MnRh2Ga [Fm-3m], -0.75% uniaxial strain along [001] by r2SCAN+rVV10 -> net magnetic moment 1.08 μB per atom
AlCo3Ge2 [P6/mmm], on the lattice of SnCo3Ge2 by PBEsol+SOC -> net magnetic moment 0.03 μB per atom
stannite-type copper manganese tin selenide, under biaxial strain of -1% in the (001) plane by optB88-vdW -> net magnetic moment 0.61 μB per atom
monoclinic HfVSi2O7 [C2], at a pressure of 1.5 GPa by HISS -> net magnetic moment 0.27 μB per atom
CuSiO3 [Pmma], +0.5% biaxial strain in the (001) plane by rVV10 (remark: not the ground state) -> net magnetic moment 0.20 μB per atom
HfVI6 [C2/m], +1.5% biaxial strain in the (0001) plane, other dimensions held by HSE06+D3(BJ) -> net magnetic moment 0.00 μB per atom
Heusler NbCo2Al, [001], [110] shear strain component = +4.5% by TM -> net magnetic moment 0.50 μB per atom [observed: unstrained NbCo2Al (Fm-3m): saturation moment per atom = 0.3375 μB]
monoclinic Fe5Si [C2/m] by r2SCAN -> net magnetic moment 2.08 μB per atom
tetragonal Sr2MnO2Cl2 [I4/mmm], +1.6% strain applied along the [001] axis by PBEsol -> net magnetic moment 0.60 μB per atom
Sr2CoZnO2Se2 [P3m1], -1.5% uniaxial strain along [11-20] by r2SCAN+rVV10 (remark: not the ground state) -> net magnetic moment 0.38 μB per atom
Nb3VAu3 [P-6m2] by r2SCAN (remark: not the ground state) -> net magnetic moment 0.30 μB per atom
monoclinic CoInO4 [P2_1/c] by LDA -> net magnetic moment 0.34 μB per atom
orthorhombic MgVO3 [Cmcm], uniaxial [001] strain of -3%, laterally clamped by rSCAN -> net magnetic moment 0.20 μB per atom
Co2PtNi [I4/mmm], -1% biaxial strain in the (100) plane by LDA (VWN) -> net magnetic moment 1.12 μB per atom
tetragonal NbVF6 [I4/mmm] by r2SCAN -> net magnetic moment 0.00 μB per atom
trigonal Re4S5Se3 [P3m1], in the W4S5Se3 lattice by HSE06+D3(BJ) -> net magnetic moment 0.21 μB per atom
monoclinic Mn3ZnS2Te2 [Pm], [001], [010] shear strain component = +1.2% by r2SCAN -> net magnetic moment 0.00 μB per atom
monoclinic SrPdMnSiGe [C2] by r2SCAN -> net magnetic moment 0.72 μB per atom
monoclinic CaFeOS [P2_1], under biaxial strain of -2.4% in the (100) plane by LDA -> net magnetic moment 0.00 μB per atom
orthorhombic MoMnIrNi [Pmmm] by r2SCAN+rVV10 (remark: doubtful) -> net magnetic moment 0.44 μB per atom
B2 CoFe [Pm-3m], under biaxial strain of -2.4% in the (110) plane by rev-vdW-DF2 -> net magnetic moment 2.20 μB per atom [observed: unstrained CoFe (CuZn type, Pm-3m): saturation moment per atom = 2.35 μB (0 K, ordered state)]
PtNi7 [Fm-3m] by AM05 -> net magnetic moment 0.60 μB per atom
orthorhombic CrIr5 [Cmmm] by HSE06 -> net magnetic moment 0.18 μB per atom
tetragonal Cs2IrClBr5 [I4mm] by HSE06 -> net magnetic moment 0.11 μB per atom
TiReSSe3 [P3m1] by r2SCAN+D3(BJ) -> net magnetic moment 0.14 μB per atom
cubic Mn2CoGe [F-43m], -3% equibiaxial strain in (001), other strain components zero by rSCAN (remark: doubtful: the run may have ended in a false, metastable or unconverged electronic or spin state) -> net magnetic moment 2.11 μB per atom [observed: unstrained Mn2CoGe (F-43m): saturation moment per atom = 0.7475 μB (polycrystal, 5 K, SQUID)]
L12 MnNi3 [Pm-3m], +2% uniaxial strain along [110], other dimensions held by optB88-vdW -> net magnetic moment 1.20 μB per atom [observed: unstrained MnNi3 (Cu3Au type, Pm-3m): saturation moment per atom = 1.1 μB (0 K, ordered)]
tetragonal manganese gallium nitride (Mn3GaN) [P4/mmm] by r2SCAN (remark: not the ground state) -> net magnetic moment 0.00 μB per atom
trigonal Mg3CoMn6O16 [P3m1] by r2SCAN0 (remark: not the ground state) -> net magnetic moment 0.81 μB per atom
tetragonal Pt2NiGa [P4/mmm] by r2SCAN -> net magnetic moment 0.22 μB per atom
trigonal TiMnTe4 [P-3m1], at a pressure of 2 GPa by rev-vdW-DF2 -> net magnetic moment 0.44 μB per atom
rhombohedral Sr2FeCuO6 [R-3] by rev-vdW-DF2 -> net magnetic moment 0.33 μB per atom